DFT results

Q: What does r²SCAN+U give for Li2MoTcO6 (R3)?
A: The mean atomic volume is 10.0 Å3/atom.

Q: What does r²SCAN+D4 give for Bi3SBr7 (P3m1)?
A: The mean atomic volume is 34.0 Å3/atom.

Q: What does BEEF-vdW give for Na3LiGe2O6 (C2/m) (compare: mixture)?
A: The BEEF-vdW formation energy is -1.782 eV/atom, the formation energy uncertainty from the BEEF-vdW ensemble is 0.203 eV/atom, the ensemble uncertainty of the reaction energy for formation from the competing phases is 26 meV/atom and the ensemble probability of stability against decomposition into its competing phases is 0.0 %.

Task: estimate the r2SCAN meta-GGA result for NaBC (P63/mmc).
Answer: density ρ 2.68 g cm⁻³, energy relative to the most stable decomposition products 25 meV/atom and cohesive energy 5.08 eV/atom

Task: estimate the DFT (PBEsol) result for Nowotny–Juza LiMgAs.
Answer: mean atomic volume 19.4 Å3/atom

Q: What does r²SCAN+rVV10 give for SrSe15O31 (Pm)?
A: The net magnetic moment μ is 0.00 μ_B/atom.

Task: estimate the r2SCAN meta-GGA result for Fe4O5 (Cmcm).
Answer: mean atomic volume 9.7 Å3/atom
Experimentally, Fe4O5 (Cmcm) has a volume of 9.94 Å³/atom (diffraction).

Task: estimate the DFT (PBE) result for CaEuH4 (P21/m).
Answer: largest atomic magnetic moment 6.51 Bohr magnetons, spontaneous magnetization 1.08 T and min(E_non-FM) − EFM 2 meV per magnetic atom

Task: estimate the r2SCAN meta-GGA result for LuScCo6B4 (P6/mmm).
Answer: shear modulus 143.8 GPa and Young's modulus (Y) 356 GPa

Task: estimate the r²SCAN+rVV10 result for Rb4SnSeCl4 (C2/m).
Answer: mean atomic volume 33.9 Å3/atom

Task: estimate the HSE06 hybrid DFT result for Mg2ZnN2 (Cc).
Answer: calculated smallest direct gap 2.05 eV and density ρ 4.05 g cm⁻³

Task: estimate the r2SCAN meta-GGA result for LiSi4C2N3 (Cmc21).
Answer: density ρ 3.10 g cm⁻³, energy relative to the most stable decomposition products 34 meV/atom and cohesive energy 5.86 eV/atom

Q: What does HSE06 hybrid DFT give for CsNaAg2Te2 (P-3m1)?
A: The calculated band-gap energy is 1.48 eV.

Task: estimate the r2SCAN meta-GGA result for Rb2HgCl4 (I4/mmm).
Answer: formation energy from the elements -1.63 eV/atom

Q: What does HSE06 hybrid DFT give for Pb2ThO4 (I4/mmm)?
A: The calculated band-gap energy is 2.71 eV.

Q: What does r²SCAN+U+rVV10 give for VOBr2 (C2/c)?
A: The transport spin polarization for the optimal current direction is 0.0 %, the maximum altermagnetic splitting ΔE_max is 0.00 eV, the avg. altermagnetic splitting ΔE_avg is 0.000 eV and the E(lowest non-altermagnetic order) − E(lowest altermagnetic order) is -75.7 meV per magnetic atom.

Task: estimate the DFT (PBE) result for CoSb2 (Pa-3).
Answer: calculated band-gap energy 0.00 eV
Experiment gives CoSb2 (P21/c) a band gap of 0.17 eV (thermal gap).

Q: What does G0W0 with the Wannier-Mott model (from r²SCAN) give for BaAlSiH (P3m1) (remark: estimated for the indirect exciton, with the direct one at 1.69 eV, and with the binding by the Wannier-Mott model)?
A: The calculated optical gap E_opt from G_0W_0 plus the Bethe-Salpeter equation is 1.30 eV.

Q: What does HSE06 hybrid DFT give for K5Na7O6 (P1)?
A: The calculated smallest direct gap is 3.14 eV.

Task: estimate the r2SCAN meta-GGA result for VN2H2 (P-3m1).
Answer: mean atomic volume 8.0 Å3/atom

Q: What does r²SCAN+rVV10 give for La2Pt3Pb2Bi2 (P-4m2)?
A: The shear modulus is 26 GPa and the Young's modulus (Y) is 71 GPa.

Task: estimate the rev-vdW-DF2 result for Rb2O (R-3m).
Answer: calculated smallest direct bandgap minus fundamental bandgap of an isolated layer 0.30 eV, isolated-layer ionization energy IE (work function if metallic) 1.87 eV, vacuum-level shift from one side of a freestanding layer to the other 0.00 eV, calculated Eg(monolayer) − Eg(bulk) -0.42 eV and net magnetic moment per unit area of a freestanding monolayer 0 μB per nm²

Task: estimate the r²SCAN+rVV10 result for FeI2F (P42/mmc).
Answer: net magnetic moment μ 0.00 μ_B/atom

Task: estimate the r²SCAN+rVV10 result for Rb2LiBiBr6 (C2/m).
Answer: net magnetic moment μ 0.00 μ_B/atom